DFT results

According to DFT-PBE, a neutral yttrium-on-aluminum antisite (Y(Al)) in YAlSi in Cmcm (calculated in a cell of 36 atoms) has a mean outward shift of the defect site's first shell of neighbours of 0.074 Å and a largest shift of a host atom of 0.092 Å.
At the DFT-PBEsol level, the (11-20) facet of WC-type NbN (13.2 Å thick film) shows a density of states within about 0.2 eV of the Fermi level of 0.389 states/eV per atom.
According to WC, a neutral Ta vacancy (site 2 of 2) in KLiTa2O6 in C2 (30-atom cell, from the pure elements) (remark: doubtful: it includes the strain energy of another functional's geometry) has a formation energy of 15.86 eV.
According to DFT-PBE, the (010) surface of W2Mo in Fmmm (9.0 Å film) has a surface energy of 3.11 J/m².
At the DFT (LDA) level, a neutral lead-on-silver antisite (Pb(Ag)) (6-fold site) in Ag5Pb2O6 in P-31m (26-atom cell, chemical potentials of the pure elements) (remark: doubtful: it includes the strain energy of another functional's geometry) shows a formation energy of -0.52 eV.
According to DFT-PBE, a (001) surface slab of MnS (ca. 12 Å thick) (remark: not the ground state) has a net magnetic moment of 2.10 μB per atom.
According to DFT (LDA), the (101) facet of CaCo2As2 in I4/mmm (3.7 Å thick film) (remark: doubtful: it includes the strain energy of another functional's geometry) has a surface energy of 1.24 J/m².
At the WC level, a neutral phosphorus-on-gallium antisite (P(Ga)) in GaAl2As2P in P3m1 (24-atom cell, chemical potentials of the pure elements) (remark: doubtful: it includes the strain energy of another functional's geometry) shows a formation energy of 2.22 eV.
According to DFT (LDA), a sheet of MnBi2Te4 in R-3m (1 layer) has a theoretical band gap of 0.67 eV. As measured, MnBi2Te4 (R-3m) has a band gap of 0.06 eV (film, 2 layers, 7 eV laser ARPES).
According to DFT-PBE, the (110) facet of half-Heusler LuAuSn (7.1 Å thick film) has a mean distance to the nearest neighbour of 2.870 Å, a distance between the film's outermost nuclei of 5.204 Å and a shortest distance between two atoms of 2.818 Å.
At the PBE+D3 level, the (0001) facet of InCu3O2 in R-3m (13.0 Å thick film) (remark: doubtful: it includes the strain energy of another functional's geometry) shows a surface energy of 0.40 J/m².
According to LAK, the (11-20) facet of GaAlN2 in R3m (9.4 Å thick film) has an electron affinity of 3.30 eV.
At the PBE+U level, the (100) facet of BiCuSeO in P4/nmm (7.9 Å thick film) (remark: doubtful: it includes the strain energy of another functional's geometry) shows a surface energy of 0.39 J/m².
At the DFT-HSE06 level, the (010) surface of Sn2SiGe3 in Cm (6.4 Å film, hydrogen-capped) shows an ionization potential of 5.13 eV.
According to DFT-r2SCAN, P substituting for S in NbSnS2 in P63/mmc (1 in 16) has a substitution energy of 1.49 eV.
At the DFT-PBEsol level, W4Mo in Fmmm shows a density of states within about 0.2 eV of the Fermi level of 0.475 states/eV per atom.